Simulation summary

Crystal, Symmetry, Case, Theory, Average volume per atom [Å^3/atom], measured
elpasolite AlKCs2F6, Fm-3m, -, HSE06 hybrid DFT, 18, -
MgCd3S3Te, P3m1, -, r2SCAN meta-GGA, 27, -
SiSe2, Ibam, under an applied pressure of 8 GPa, rVV10, 22, SiSe2 (Ibam) at ambient pressure: volume 28.25 Å³/atom (diffraction)
Al5TaTi2, Pmm2, -, HSE06 hybrid DFT, 16, -